First-principles data

Compound, Symmetry, System, Functional, Remark, Result, expt.
double perovskite La2CrFeO6, R-3, +3% uniaxial strain along [1-100], r2SCAN, -, largest spin moment on one atom 4.016 μB, -
NbWCN, "Pmm2, No. 25", -4.5% biaxial strain in the (010) plane, PBEsol, -, calculated band gap 0.00 eV, -
InGa3P4, "R3m, No. 160", +2.4% uniaxial strain along [1-100], WC, -, calculated smallest direct gap 0.605 eV, -
In2GaYN4, "Cm, No. 8", -, PBE, -, density 5.941 g/cm³; mean distance to the nearest neighbour 2.085 Å; lattice constant a 12.92 Å; lattice constant b 3.545 Å; lattice constant c 6.129 Å; β of the conventional cell 117.7 °, -
MoWTe4, P-6m2, -, LDA, -, electron effective mass 0.45 m_e, -
Sc3In2N5, "I4/mmm, No. 139", -3% biaxial strain in the (001) plane, PBE0, -, calculated smallest direct gap 2.048 eV, -
Ti4TaGa4Al, C2/m, -2% uniaxial strain along [001], PBE, -, longest distance from Ti to its first shell of neighbours 2.874 Å; mean transverse strain 0.636 %, -
Nb2O5 (niobia), "Pbam, No. 55", -1.5% biaxial strain in the (001) plane, PBE, -, calculated smallest direct gap 2.586 eV, "unstrained Nb2O5 (orthorhombic T-phase, Pbam): band gap 3.42 eV (powder, UV-vis spectroscopy)"
Rb4PtPdF12, "R-3m, No. 166", -, PBE, -, formation energy -2.15 eV/atom, -
Ta2V3CN4, "P3m1, No. 156", -, PBE, -, volume 9.7 Å³/atom, -
SnSi5C4Ge2, "Cm, No. 8", +1.5% biaxial strain in the (010) plane, SevenNet-l3i5 (machine-learned potential), -, volume 14.9 Å³/atom, -
Ga3P2As, "P3m1, No. 156", -, r2SCAN, -, volume 21.1 Å³/atom, -
GeSe (germanium monoselenide), -, "two-dimensional crystal, +1.5% biaxial strain in its plane", r2SCAN, -, ionization potential 4.92 eV, -
cubic lanthanum aluminum oxide, "Pm-3m, No. 221", -1.5% biaxial strain in the (001) plane, PBEsol, -, "energy relative to the unstrained cell 6.612 meV/atom; mean in-plane stress, positive in tension -6.483 GPa", -
β-quartz silicon dioxide, -, "+2.4% biaxial strain in the (0001) plane, other dimensions held", non-SCC DFTB (tight binding), -, "energy relative to the unstrained cell 13.97 meV/atom; mean in-plane stress, positive in tension 6.921 GPa", -
Hf3VO8, "P-4m2, No. 115", -, CHGNet 0.3.0 (machine-learned potential), without LO-TO splitting, highest zone-center phonon 673 cm-1, -